r2SCAN predicts that CaSi2B2O8 (space group Pnma) has a B/G of 1.61, a longitudinal sound velocity of 8.23 km/s, a shear wave velocity of 4.80 km/s, a v$_{m}$ of 5.32 km/s, a Debye temp. of 724 K and a minimum phonon thermal conductivity of 2.1 W/m-K. When it is measured, the mean speed of sound is 5.307 km/s (measured elastic constants) and the Debye temperature is 723 K (single crystal, from elastic constants, mean sound speed from measured single-crystal elastic constants).

r2SCAN gives cubic Ti$_{6}$PtBi (space group Pm$\bar{3}$, No. 200) (remark: metallic, and in good metals electrons carry most of the heat) a B/G of 1.90, a longitudinal sound velocity of 5.24 km/s, a shear wave velocity of 2.91 km/s, a v$_{m}$ of 3.24 km/s, a Debye temp. of 375 K and a minimum phonon thermal conductivity of 0.93 W/m-K.

r2SCAN predicts that tetragonal K$_{2}$HgO$_{2}$ (space group I4/mmm, No. 139) has a B/G of 2.15, a longitudinal sound velocity of 3.36 km/s, a shear wave velocity of 1.80 km/s, a v$_{m}$ of 2.01 km/s, a Debye temp. of 216 K and a minimum phonon thermal conductivity of 0.50 W/m-K.

r2SCAN+rVV10 gives monoclinic Rb$_{3}$Sr$_{2}$NpSe$_{6}$ (space group C2/m, No. 12) a B/G of 1.75, a longitudinal sound velocity of 3.43 km/s, a shear wave velocity of 1.95 km/s, a v$_{m}$ of 2.17 km/s, a Debye temp. of 202 K and a minimum phonon thermal conductivity of 0.40 W/m-K.

r2SCAN gives TaRuP (space group Pnma) (remark: metallic, and in good metals electrons carry most of the heat) a B/G of 2.25, a longitudinal sound velocity of 6.04 km/s, a shear wave velocity of 3.19 km/s, a v$_{m}$ of 3.57 km/s, a Debye temp. of 441 K and a minimum phonon thermal conductivity of 1.2 W/m-K.

r2SCAN predicts that triclinic Ag$_{4}$P$_{3}$Se$_{4}$ (space group P$\bar{1}$, No. 2) has a B/G of 2.08, a longitudinal sound velocity of 3.03 km/s, a shear wave velocity of 1.64 km/s, a v$_{m}$ of 1.83 km/s, a Debye temp. of 190 K and a minimum phonon thermal conductivity of 0.43 W/m-K.

r2SCAN predicts that monoclinic BaGa$_{2}$TeO$_{6}$ (space group C2/c, No. 15) has a B/G of 1.78, a longitudinal sound velocity of 4.41 km/s, a shear wave velocity of 2.50 km/s, a v$_{m}$ of 2.78 km/s, a Debye temp. of 331 K and a minimum phonon thermal conductivity of 0.84 W/m-K.

r2SCAN+rVV10 gives tetragonal Ba$_{5}$Sb$_{3}$F (space group I4/mcm, No. 140) a B/G of 1.55, a longitudinal sound velocity of 3.25 km/s, a shear wave velocity of 1.92 km/s, a v$_{m}$ of 2.12 km/s, a Debye temp. of 188 K and a minimum phonon thermal conductivity of 0.35 W/m-K.

r2SCAN gives tetragonal BaSrF$_{4}$ (space group P4/mmm, No. 123) a B/G of 2.25, a longitudinal sound velocity of 4.79 km/s, a shear wave velocity of 2.53 km/s, a v$_{m}$ of 2.83 km/s, a Debye temp. of 322 K and a minimum phonon thermal conductivity of 0.80 W/m-K.

r2SCAN gives CaSO4 (space group P6422) a B/G of 1.77, a longitudinal sound velocity of 6.74 km/s, a shear wave velocity of 3.83 km/s, a v$_{m}$ of 4.25 km/s, a Debye temp. of 517 K and a minimum phonon thermal conductivity of 1.3 W/m-K. In the lab, CaSO4 (Cmcm) shows a transverse speed of sound of 3.145 km/s (295 K, Voigt-Reuss-Hill average of measured elastic constants). In the lab, CaSO4 (anhydrite, Cmcm) shows a longitudinal speed of sound of 5.64 km/s (isotropic polycrystal average).

r2SCAN gives tetragonal Sc$_{5}$ZrCu$_{4}$ (space group P4/mmm, No. 123) (remark: metallic, and in good metals electrons carry most of the heat) a B/G of 1.98, a longitudinal sound velocity of 5.30 km/s, a shear wave velocity of 2.91 km/s, a v$_{m}$ of 3.24 km/s, a Debye temp. of 366 K and a minimum phonon thermal conductivity of 0.89 W/m-K.

r2SCAN predicts that hexagonal Y$_{3}$Mg$_{3}$RhCuAg (space group P$\bar{6}$, No. 174) (remark: metallic, and in good metals electrons carry most of the heat) has a B/G of 3.17, a longitudinal sound velocity of 4.23 km/s, a shear wave velocity of 1.99 km/s, a v$_{m}$ of 2.24 km/s, a Debye temp. of 239 K and a minimum phonon thermal conductivity of 0.58 W/m-K.

r2SCAN predicts that SrCaAl2Si2 (space group P-3m1) (remark: metallic, and in good metals electrons carry most of the heat) has a B/G of 1.35, a longitudinal sound velocity of 6.43 km/s, a shear wave velocity of 3.92 km/s, a v$_{m}$ of 4.33 km/s, a Debye temp. of 449 K and a minimum phonon thermal conductivity of 0.96 W/m-K.

r2SCAN+rVV10 gives BiZnO2F (space group P21/m) a B/G of 2.02, a longitudinal sound velocity of 3.42 km/s, a shear wave velocity of 1.87 km/s, a v$_{m}$ of 2.08 km/s, a Debye temp. of 255 K and a minimum phonon thermal conductivity of 0.67 W/m-K.

r2SCAN+U+rVV10 predicts that tetragonal Cs$_{2}$CrCl$_{4}$ (cesium tetrachlorochromate(II)) (space group I4/mmm, No. 139) has a B/G of 3.27, a longitudinal sound velocity of 3.01 km/s, a shear wave velocity of 1.40 km/s, a v$_{m}$ of 1.58 km/s, a Debye temp. of 150 K and a minimum phonon thermal conductivity of 0.33 W/m-K.

r2SCAN+rVV10 gives As2Se2S (space group R-3m) a B/G of 1.53, a longitudinal sound velocity of 3.89 km/s, a shear wave velocity of 2.30 km/s, a v$_{m}$ of 2.54 km/s, a Debye temp. of 270 K and a minimum phonon thermal conductivity of 0.60 W/m-K.